According to HSE06, tetragonal ordered Mg$_{0.75}$Zn$_{0.25}$O (I4/mmm, no. 139) has a calculated band gap E$_{g}$ of 4.45 eV.
At the r²SCAN level, orthorhombic Fe$_{4}$Mg$_{11}$O$_{15}$ (Immm, no. 71) shows a compression modulus of 171 GPa.
At the HSE06 with spin-orbit coupling where it matters, at 300 K level, monoclinic aluminum telluride (Cc, no. 9) (carriers: holes) shows a m*$_{DOS}$,h (HSE06) of 0.65 m_e.
According to r²SCAN, monoclinic thulium tantalate (P2/c, no. 13) has a heat of formation of -3.61 eV atom⁻¹.
At the HSE06 level, rhombohedral lanthanum tungsten nitride (R3c, no. 161) shows a calculated band gap E$_{g}$ of 2.08 eV. Experimentally, it has a band gap of 1.2 eV (powder).
At the RPBE against the same structure relaxed again level, pyrochlore gadolinium pyrogermanate (compare: structure) shows a relative energy ΔE$_{RPBE}$ with respect to the trial's reported lower-energy structure of 63 meV per atom.
According to r²SCAN, orthorhombic Co$_{2}$TiScSi$_{2}$ (Pmn2$_{1}$, no. 31) has a net spin moment of 0.00 μB per atom.
At the r2SCAN+rVV10 level, ZnAl2GeSb4 (I-42m) shows a calculated lowest direct bandgap of 0.73 eV.
According to HSE06, triclinic RbMg$_{6}$BF$_{16}$ (P$\bar{1}$, no. 2) has a calculated lowest direct bandgap of 8.74 eV.
According to the study of a defect (r2SCAN, against HSE06's band edges, with one trapped carrier's self-interaction removed), a Zn-on-Mg substitution in cubic Mg$_{3}$B$_{2}$N$_{4}$ (I2$_{1}$3, no. 199) has a defect formation energy at mid-gap under the most favorable growth conditions of 1.14 eV.
At the HSE06 level, monoclinic IrMnY$_{2}$O$_{6}$ (P2$_{1}$/c, no. 14) shows a volume of 11.3 Å^3/atom.
At the r2SCAN+D4 level, 3R graphite (carbon) shows a G-modulus of 115 GPa and a tensile modulus of 278 GPa. In experiments on C (diamond, Fd-3m), the shear modulus is 536 GPa (isotropic-solid value) and the Young's modulus is 1000 GPa.
According to r²SCAN, trigonal Co$_{20}$CsGe$_{6}$ (P$\bar{3}$m1, no. 164) has a net spin moment of 1.27 μB per atom.
According to r²SCAN, orthorhombic Ga$_{3}$Mn$_{5}$ (Cmmm, no. 65) has a volume of 14.2 Å^3/atom.
According to r2SCAN+rVV10, Sn2(OH)Cl2F3 (P1) has a compression modulus of 29 GPa.
At the r²SCAN level, monoclinic TiSi$_{2}$O$_{6}$ (C2/c, no. 15) shows a volume of 14.0 Å^3/atom.
According to r2SCAN+rVV10, tetragonal Rb$_{2}$SbH (I4mm, no. 107) has a crystal density of 2.97 g cm⁻³, an energy relative to competing phases of 3 meV per atom and an energy of cohesion of 2.11 eV atom⁻¹.
At the r2SCAN+rVV10 level, EuAg8Hg15B8Se32 (P-4) shows a volume of 23.9 Å^3/atom.
At the r²SCAN level, tetragonal CuMg$_{10}$Y$_{2}$Si (P4/nmm, no. 129) shows a heat of formation of -0.14 eV atom⁻¹.
At the r2SCAN+U level, rhombohedral Bi$_{4}$Ba$_{3}$O$_{9}$ (R3, no. 146) shows a crystal density of 7.49 g cm⁻³ and an energy relative to competing phases of 71 meV per atom.
According to HSE06, SrMgGe (Pnma) has a calculated band gap E$_{g}$ of 0.39 eV.
At the r²SCAN level, tetragonal BeSiP$_{2}$ (P$\bar{4}$m2, no. 115) shows a volume of 16.6 Å^3/atom.
At the HSE06+D3 level, HfSnS3 (R-3) shows a net spin moment of 0.00 μB per atom.
At the r2SCAN+rVV10, against HSE06's band edges level, a P-on-S substitution in orthorhombic BeZn$_{2}$S$_{3}$ (Cmc2$_{1}$, no. 36) shows an acceptor charge transition level referenced to the VBM of 1.06 eV, a deepest defect level measured from the nearest band edge of 1.06 eV, an acceptor PL peak energy of 2.86 eV and a defect capture barrier E$_{b}$ (classical) of 4.94 eV.